Within GGA-PBE, CaCdF4 (space group R-3m) (under biaxial strain of +0.75% in the (10-10) plane) is found to have a lattice constant c of 19.27 Å, a ρ of 4.517 g/cm^3, an avg. NN distance rNN of 2.368 Å, a shortest F–neighbor distance in the first coordination shell of 2.366 Å, a largest F–ligand distance in the first coordination shell of 2.405 Å and a lattice strain Δd/d0 of the (10-10) planes of -0.810 %.

Mg2TiSiO6 (space group R3) (under biaxial strain of +0.8% in the (10-10) plane) was studied in r²SCAN, where its lattice constant c equals 13.66 Å, its ρ equals 3.833 g/cm^3, its avg. NN distance rNN equals 1.858 Å, its shortest Mg–neighbor distance in the first coordination shell equals 2.021 Å, its largest Mg–ligand distance in the first coordination shell equals 2.179 Å and its lattice strain Δd/d0 of the (10-10) planes equals -0.499 %.

Within GGA-PBEsol, Chevrel-phase NaMo6Se8 (under biaxial strain of +1% in the (10-10) plane) is found to have a lattice constant c of 11.84 Å, a ρ of 6.678 g/cm^3, an avg. NN distance rNN of 2.543 Å, a shortest Se–neighbor distance in the first coordination shell of 2.496 Å, a largest Se–ligand distance in the first coordination shell of 2.801 Å and a lattice strain Δd/d0 of the (10-10) planes of -1.228 %. Experimentally, unstrained NaMo6Se8 (R-3) has a = 9.572, c = 11.716 Å (300 K, diffraction).

Within GGA-PBEsol, β-Si3N4 (space group P63/m) (-2.4% biaxial strain in the (10-10) plane) is found to have a lattice constant c of 2.841 Å, a ρ of 3.279 g/cm^3, an avg. NN distance rNN of 1.717 Å, a shortest Si–neighbor distance in the first coordination shell of 1.713 Å, a largest Si–ligand distance in the first coordination shell of 1.739 Å and a lattice strain Δd/d0 of the (10-10) planes of 1.782 %. In experiments on unstrained Si3N4 (P63/m), the density is 3.2 g/cm³ (ceramic, hot-pressed, >95% Si3N4). In experiments on unstrained Si3N4 (β, P63/m), a = 7.608, c = 2.91 Å.

Pd4Se3S5 (space group R3) (+1% biaxial strain in the (10-10) plane) was studied in r²SCAN, where its lattice constant c equals 10.53 Å, its ρ equals 6.137 g/cm^3, its avg. NN distance rNN equals 2.270 Å, its shortest S–neighbor distance in the first coordination shell equals 2.024 Å, its largest S–ligand distance in the first coordination shell equals 2.560 Å and its lattice strain Δd/d0 of the (10-10) planes equals -1.381 %.

Within r²SCAN, HfGe4SiN8 (space group R3m) (+1.6% biaxial strain in the (10-10) plane) is found to have a lattice constant c of 14.55 Å, a ρ of 6.900 g/cm^3, an avg. NN distance rNN of 1.942 Å, a shortest N–neighbor distance in the first coordination shell of 1.893 Å, a largest N–ligand distance in the first coordination shell of 2.074 Å and a lattice strain Δd/d0 of the (10-10) planes of -1.080 %.

Within GGA-PBE, NaLiTa2O6 (space group R3) (under biaxial strain of -2% in the (10-10) plane) is found to have a lattice constant c of 13.62 Å, a ρ of 7.135 g/cm^3, an avg. NN distance rNN of 1.985 Å, a shortest Li–neighbor distance in the first coordination shell of 2.137 Å, a largest Li–ligand distance in the first coordination shell of 2.306 Å and a lattice strain Δd/d0 of the (10-10) planes of 1.138 %.

Within PBE+D3(BJ), CuHgS2 (space group P-6m2) (remark: doubtful) is found to have a lattice constant c of 17.67 Å.

MgZnSn2O6 (space group R3) (under biaxial strain of +2% in the (11-20) plane) was studied in GGA-PBE, where its lattice constant c equals 14.59 Å, its ρ equals 5.799 g/cm^3, its avg. NN distance rNN equals 2.063 Å, its shortest Zn–neighbor distance in the first coordination shell equals 2.046 Å, its largest Zn–ligand distance in the first coordination shell equals 2.086 Å and its lattice strain Δd/d0 of the (11-20) planes equals -1.485 %.

WSTe (space group P-6m2) was studied in rev-vdW-DF2 (remark: doubtful), where its lattice constant c equals 13.30 Å.

Within GGA-PBE, tetragonal CaTiO3 perovskite (+1.5% axial strain in the [100] direction) is found to have a lattice constant c of 7.801 Å, a ρ of 3.911 g/cm^3, an avg. NN distance rNN of 2.057 Å, a shortest Ti–neighbor distance in the first coordination shell of 1.950 Å, a largest Ti–ligand distance in the first coordination shell of 1.979 Å and a mean strain normal to the load axis of -0.350 %. As measured, unstrained CaTiO3 (I4/mcm) has a = 5.498, c = 7.783 Å (298 K, diffraction). As measured, unstrained CaTiO3 (perovskite, Pnma) has a density of 4.05 g/cm³ (synthetic).

MgZnO2 (space group R-3m) (+1% axial strain in the [11-20] direction) was studied in GGA-PBEsol, where its lattice constant c equals 29.29 Å, its ρ equals 5.266 g/cm^3, its avg. NN distance rNN equals 2.106 Å, its shortest Zn–neighbor distance in the first coordination shell equals 2.123 Å, its largest Zn–ligand distance in the first coordination shell equals 2.152 Å and its mean strain normal to the load axis equals -0.258 %.

WReSe4 (space group P-6m2) was studied in PBE+D3(BJ) (remark: doubtful), where its lattice constant c equals 12.66 Å.

Within GGA-PBEsol, Li4CuF5 (space group I4/mmm) (remark: doubtful) is found to have a lattice constant c of 21.64 Å.

Within GGA-PBEsol, AuAg9In2 (space group P4/mmm) (+1.2% biaxial strain in the (100) plane) is found to have a lattice constant c of 12.30 Å, a ρ of 11.03 g/cm^3, an avg. NN distance rNN of 2.879 Å, a shortest Au–neighbor distance in the first coordination shell of 2.850 Å, a largest Au–ligand distance in the first coordination shell of 2.924 Å and a lattice strain Δd/d0 of the (100) planes of -1.504 %.

tetragonal PbTiO3 (space group P4mm) (under biaxial strain of -1.2% in the (100) plane) was studied in GGA-PBE, where its lattice constant c equals 4.695 Å, its ρ equals 7.303 g/cm^3, its avg. NN distance rNN equals 1.989 Å, its shortest Pb–neighbor distance in the first coordination shell equals 2.486 Å, its largest Pb–ligand distance in the first coordination shell equals 2.493 Å and its lattice strain Δd/d0 of the (100) planes equals 0.899 %. Measurements on unstrained PbTiO3 (tetragonal perovskite, P4mm) find a = 3.9, c = 4.142 Å (298 K, X-ray powder diffraction). Measurements on unstrained PbTiO3 (tetragonal, P4mm) find a density of 7.94 g/cm³ (calculated from crystal structure).